DFT results

With PET-MAD-S 1.6 (machine-learned potential), we obtain for Ba2AgSb (space group Fm-3m) a volume of 36.2 Å³/atom.
Calculations on PbRhTiLi (space group F-43m) with r²SCAN yield a volume of 16.1 Å³/atom.
With LDA, we obtain for SrGeF (space group R-3m) a volume of 19.7 Å³/atom.
Calculations on HfNb5 (space group C2/m) (-1.5% uniaxial strain parallel to [100]) with PET-OMat-S (machine-learned potential) yield a volume of 18.8 Å³/atom.
With vdW-DF2, we obtain for CdMgS2 (space group I41/amd) a volume of 20.8 Å³/atom.
Calculations on ZnCdMgTe3 (space group P2) with PBEsol yield a volume of 28.2 Å³/atom.
With r²SCAN, we obtain for Y2LiC3O9F (space group P-6m2) a volume of 10.4 Å³/atom.
With HSE06, we obtain for Ag2Cu3Ir (space group P-3m1) a volume of 14.3 Å³/atom.
Calculations on Ga2InNAs2 (space group Imm2) with PBEsol yield a volume of 19.8 Å³/atom.
Calculations on CdSr2O2Br2 (space group C2/m) with LDA yield a volume of 21.7 Å³/atom.
Calculations on ScRh2Si2 (space group Fmmm) with PET-OMat-S (machine-learned potential) yield a volume of 15.7 Å³/atom.
Calculations on PtBr2ClI (space group C2/m) with HSE06+D3(BJ) yield a volume of 26.0 Å³/atom.
Calculations on AuAgCs6O2 (space group P-6m2) with r2SCAN50 yield a volume of 40.2 Å³/atom.
Calculations on WRh6Sn (space group P4/mmm) with PBEsol yield a volume of 14.4 Å³/atom.
With PET-MAD-S 1.6 (machine-learned potential), we obtain for PbSn7 (space group P-43m) a volume of 36.4 Å³/atom.
Calculations on A15 SnMo3 (-1% isotropic strain within the (001) plane) with HISS yield a volume of 15.9 Å³/atom.
With PBEsol, we obtain for Hg3ZnTe4 (space group Pm) a volume of 32.8 Å³/atom.
With rSCAN, we obtain for Li2PtGa (space group F-43m) a volume of 13.6 Å³/atom. In experiments on Li2PtGa (F-43m), the volume is 13.97 Å³/atom (diffraction).
With SevenNet-l3i5 (machine-learned potential), we obtain for Ga3InSbAs3 (space group Amm2) (at 1 GPa) a volume of 26.1 Å³/atom.
With PET-OMat-S (machine-learned potential), we obtain for GaIn4PAs4 (space group Imm2) (-2.4% uniaxial strain parallel to [010]) a volume of 27.4 Å³/atom.
Calculations on RbLiI2O6 (space group Pm) with SevenNet-l3i5 (machine-learned potential) yield a volume of 20.6 Å³/atom.
Calculations on WC-type niobium mononitride (-2% isotropic strain within the (10-10) plane) with PBEsol yield a volume of 10.4 Å³/atom. In experiments on unstrained NbN (P-6m2), the volume is 10.44 Å³/atom (diffraction).
Calculations on HgZnO2 (space group C2/c) (-1.5% isotropic strain within the (001) plane) with optPBE-vdW yield a volume of 13.9 Å³/atom.
Calculations on La3Tl3S3TeSe2 (space group Cm) with r²SCAN yield a volume of 31.9 Å³/atom.